Computed values

crystal, space group, method, result, observed
TiTcO₄, "I4₁md, no. 109", DFT-r2SCAN, largest atomic moment 1.58 μB; magnetisation 0.00 T; lead of parallel spins over the best other order -99 meV per magnetic atom, -
CuMnN, "P4/mmm, no. 123", DFT-r2SCAN, magnetic moment 0.00 μB/atom, -
TiP2Se6, Fdd2, QSGW with the vertex, band gap by QSGW with the vertex 2.01 eV; least direct gap by QSGW with the vertex 2.04 eV, -
KCuHfS₃, "Cmcm, no. 63", DFT-HSE06, computed least direct gap 1.68 eV; computed band gap with spin-orbit coupling 1.64 eV, "band gap = 1.7 eV (powder, diffuse reflectance)"
Ni2TeS2, P4/mmm, r²SCAN+rVV10, density 5.53 g/cm³; energy above competing phases 272 meV/atom; cohesive energy 3.85 eV/atom; states at Fermi level 0.67 per eV per atom, -
chromium selenide bromide, "F-43m, no. 216", r²SCAN+rVV10, formation energy -0.94 eV/atom, -
CoMnCr₂Te₆, "P-31m, no. 162", DFT-r2SCAN, formation energy -0.36 eV/atom, -
AuSbF₂, "P-1, no. 2", r²SCAN+rVV10, formation energy -1.64 eV/atom, -